First-principles data

Q: What does r2SCAN give for F6 Sr1 Zn2 [P-31m]?
A: The unit-cell parameter a is 5.308 angstrom, the length of lattice vector c is 5.214 angstrom, the mass density is 4.338 g/cc, the mean nearest-neighbour distance is 2.075 angstrom, the shortest F nearest-neighbour distance is 2.029 angstrom and the first-shell F bond distance (max.) is 2.029 angstrom.

Task: estimate the HSE06 result for Ba2 La1 O6 Ta1 [C2/m] (under 2.5 GPa pressure).
Answer: unit-cell parameter a 10.44 angstrom, lattice parameter b 6.045 angstrom, length of lattice vector c 6.121 angstrom, mass density 7.257 g/cc, mean nearest-neighbour distance 2.164 angstrom and shortest La nearest-neighbour distance 2.367 angstrom

Q: What does r2SCAN give for N6 Nb1 Ti5 [P-3m1]?
A: The unit-cell parameter a is 3.005 angstrom, the length of lattice vector c is 14.86 angstrom, the mass density is 5.946 g/cc and the mean nearest-neighbour distance is 2.121 angstrom.

Task: estimate the r2SCAN result for V5Ni [Cmmm] (at 3 GPa).
Answer: unit-cell parameter a 2.983 angstrom, lattice parameter b 12.11 angstrom, length of lattice vector c 4.161 angstrom, mass density 6.926 g/cc, mean nearest-neighbour distance 2.494 angstrom and shortest Ni nearest-neighbour distance 2.494 angstrom

As measured, unstrained Ag1 Ga1 Se4 Zn2 (I-42m) has a = 5.724, c = 11.337 Å (polycrystal, powder X-ray diffraction).
Q: What does HSE06 give for Ag1 Ga1 Se4 Zn2 [I-42m] (-2.4% strain applied along the [110] axis)?
A: The unit-cell parameter a is 5.783 angstrom, the length of lattice vector c is 11.43 angstrom, the mass density is 5.425 g/cc, the mean nearest-neighbour distance is 2.455 angstrom, the shortest Zn nearest-neighbour distance is 2.467 angstrom and the first-shell Zn bond distance (max.) is 2.481 angstrom.

As measured, Li1 P1 S4 Zn1 (I-4) has a = 5.738, c = 8.914 Å (diffraction).
Task: estimate the r2SCAN result for Li1 P1 S4 Zn1 [I-4].
Answer: unit-cell parameter a 5.760 angstrom, length of lattice vector c 8.975 angstrom, mass density 2.583 g/cc and mean nearest-neighbour distance 2.142 angstrom

Experiment gives unstrained Ru1 Sn2 (I4/mcm) a = 6.389, c = 5.693 Å (diffraction).
Q: What does r2SCAN give for Ru1 Sn2 [I4/mcm] (+1% isotropic strain within the (110) plane)?
A: The unit-cell parameter a is 6.390 angstrom, the length of lattice vector c is 5.825 angstrom, the mass density is 9.456 g/cc, the mean nearest-neighbour distance is 2.794 angstrom, the shortest Sn nearest-neighbour distance is 2.786 angstrom and the first-shell Sn bond distance (max.) is 3.587 angstrom.

Q: What does r2SCAN give for Pd2AsTe [P-6m2]?
A: The unit-cell parameter a is 3.980 angstrom, the length of lattice vector c is 5.730 angstrom, the mass density is 8.774 g/cc and the mean nearest-neighbour distance is 2.686 angstrom.

In experiments on Hf3 Si2 (P4/mbm), a = 7 Å (U3Si2 type) and the density is 10.92 g/cm³ (U3Si2 type).
Task: estimate the r2SCAN result for Hf3 Si2 [P4/mbm].
Answer: unit-cell parameter a 6.999 angstrom, length of lattice vector c 3.661 angstrom, mass density 10.96 g/cc, mean nearest-neighbour distance 2.621 angstrom, shortest Hf nearest-neighbour distance 2.719 angstrom and first-shell Hf bond distance (max.) 2.791 angstrom

Task: estimate the r2SCAN result for Al2 In1 N3 [Imm2] (+1% isotropic strain within the (010) plane).
Answer: unit-cell parameter a 3.243 angstrom, lattice parameter b 9.665 angstrom, length of lattice vector c 4.624 angstrom, mass density 4.830 g/cc, mean nearest-neighbour distance 1.931 angstrom and shortest In nearest-neighbour distance 2.146 angstrom

In the lab, Ba1 Cu2 O2 (I41/amd) shows a = 5.722, c = 10.064 Å (diffraction).
Task: estimate the r2SCAN result for Ba1 Cu2 O2 [I4_1/amd].
Answer: unit-cell parameter a 5.730 angstrom, length of lattice vector c 10.03 angstrom, mass density 5.977 g/cc and mean nearest-neighbour distance 1.987 angstrom

Task: estimate the HSE06 result for Hg1 Se1 Te4 Zn4 [Cm] (-0.75% isotropic strain within the (001) plane).
Answer: unit-cell parameter a 22.42 angstrom, lattice parameter b 4.304 angstrom, length of lattice vector c 6.172 angstrom, mass density 6.089 g/cc, mean nearest-neighbour distance 2.601 angstrom and shortest Te nearest-neighbour distance 2.630 angstrom

Experiment gives CoAl (Pm-3m) a = 2.854 Å (β) and a density of 6.04 g/cm³ (cubic, theoretical density).
Q: What does r2SCAN give for B2 CoAl [Pm-3m]?
A: The unit-cell parameter a is 2.823 angstrom, the mass density is 6.340 g/cc, the mean nearest-neighbour distance is 2.445 angstrom, the shortest Al nearest-neighbour distance is 2.445 angstrom and the first-shell Al bond distance (max.) is 2.445 angstrom.

Task: estimate the r2SCAN result for Al3 Ga1 N4 [C2/m] (-1% isotropic strain within the (001) plane).
Answer: unit-cell parameter a 9.484 angstrom, lattice parameter b 2.859 angstrom, length of lattice vector c 5.027 angstrom, mass density 5.106 g/cc, mean nearest-neighbour distance 2.011 angstrom and shortest N nearest-neighbour distance 1.996 angstrom

Q: What does r2SCAN+D3(BJ) give for Se3 Ta1 Te1 W1 [P3m1]?
A: The unit-cell parameter a is 3.427 angstrom, the length of lattice vector c is 13.29 angstrom, the mass density is 8.961 g/cc and the mean nearest-neighbour distance is 2.594 angstrom.

In experiments on Ag1 In1 Se2 (R-3m), a = 3.947, c = 19.884 Å (α-NaFeO2 type, 300 K, high-pressure phase, metastable at 1 bar). In experiments on Ag1 In1 Se2 (chalcopyrite, I-42d), the density is 5.81 g/cm³ (X-ray).
Task: estimate the r2SCAN result for Ag1 In1 Se2 [R-3m].
Answer: unit-cell parameter a 3.963 angstrom, length of lattice vector c 19.90 angstrom, mass density 7.005 g/cc, mean nearest-neighbour distance 2.805 angstrom, shortest Se nearest-neighbour distance 2.784 angstrom and first-shell Se bond distance (max.) 2.869 angstrom

When B2 Ca1 Rh2 (Fddd) is measured, a = 5.832, b = 9.24, c = 10.606 Å (diffraction, on the paper's own axes).
Q: What does r2SCAN give for B2 Ca1 Rh2 [Fddd]?
A: The unit-cell parameter a is 5.926 angstrom, the lattice parameter b is 9.225 angstrom, the length of lattice vector c is 10.51 angstrom, the mass density is 6.186 g/cc and the mean nearest-neighbour distance is 2.244 angstrom.

Task: estimate the r2SCAN+D3(BJ) result for Hf1 S4 Zr1 [P2/m].
Answer: unit-cell parameter a 5.851 angstrom, lattice parameter b 3.645 angstrom, length of lattice vector c 6.313 angstrom, mass density 4.908 g/cc, mean nearest-neighbour distance 2.539 angstrom and lattice angle β of the conventional cell 90.01 deg

Q: What does r2SCAN give for Cu4 Pd1 [I4/m] (+2.25% strain applied along the [001] axis)?
A: The unit-cell parameter a is 5.711 angstrom, the length of lattice vector c is 3.757 angstrom, the mass density is 9.775 g/cc, the mean nearest-neighbour distance is 2.509 angstrom, the shortest Pd nearest-neighbour distance is 2.578 angstrom and the first-shell Pd bond distance (max.) is 2.610 angstrom.

Task: estimate the r2SCAN result for Pd1 Pt1 Ru1 Ta1 [Pmmm].
Answer: unit-cell parameter a 3.824 angstrom, lattice parameter b 3.880 angstrom, length of lattice vector c 4.044 angstrom, mass density 16.15 g/cc and mean nearest-neighbour distance 2.724 angstrom

Task: estimate the r2SCAN result for Ge1 Ir1 Ti1 [P-6m2] (+1.5% strain applied along the [0001] axis).
Answer: unit-cell parameter a 4.245 angstrom, length of lattice vector c 2.908 angstrom, mass density 11.44 g/cc, mean nearest-neighbour distance 2.584 angstrom, shortest Ti nearest-neighbour distance 2.850 angstrom and first-shell Ti bond distance (max.) 2.908 angstrom

Q: What does r2SCAN give for Ga2 Ge1 Te1 [I-42d] (+1% isotropic strain within the (001) plane)?
A: The unit-cell parameter a is 6.021 angstrom, the length of lattice vector c is 11.84 angstrom, the mass density is 5.257 g/cc, the mean nearest-neighbour distance is 2.524 angstrom, the shortest Ga nearest-neighbour distance is 2.446 angstrom and the first-shell Ga bond distance (max.) is 2.757 angstrom.

Q: What does r2SCAN give for Cd1 Mg5 Sn2 Zn4 [I4/mmm]?
A: The unit-cell parameter a is 4.424 angstrom, the length of lattice vector c is 23.98 angstrom, the mass density is 5.187 g/cc, the mean nearest-neighbour distance is 2.898 angstrom, the shortest Mg nearest-neighbour distance is 2.838 angstrom and the first-shell Mg bond distance (max.) is 3.236 angstrom.

Task: estimate the r2SCAN result for Ga4P3As [P3m1] (-0.5% biaxial strain in the (11-20) plane).
Answer: unit-cell parameter a 3.868 angstrom, length of lattice vector c 12.73 angstrom, mass density 4.479 g/cc, mean nearest-neighbour distance 2.367 angstrom, shortest P nearest-neighbour distance 2.357 angstrom and first-shell P bond distance (max.) 2.371 angstrom